Simulation summary

monoclinic Hf7Sn3O20 (Pc, #7)
functional: r2SCANh
computed band gap Eg: 3.4 eV

hexagonal Cr2B (P6_222, #180)
functional: GGA-PBE
V/N: 9 Å³/atom
experimental value: Cr2B (I4/mcm): volume = 9.67 Å³/atom (diffraction)

tetragonal MnWO4 (I4_1md, #109)
functional: the learned potential PET-OMATPES, at its own relaxed structure and not DFT's
MLIP-relaxed volume: 11.38 Å³/atom
MLIP formation energy (MLIP-relaxed structures): -2.206 eV per atom
energy relative to competing phases from a machine-learning potential at its own optimized geometries: 77 meV per atom
experimental value: MnWO4 (P2/c): volume = 11.58 Å³/atom (diffraction), formation enthalpy = -1305 kJ/mol, or -2.255 eV/atom (powder, 298.15 K)

chalcopyrite AgGaS2 (I-42d, #122)
functional: r²SCAN
formation enthalpy: -0.6 eV per atom
experimental value: formation enthalpy = -302.8 kJ/mol (298 K, EMF)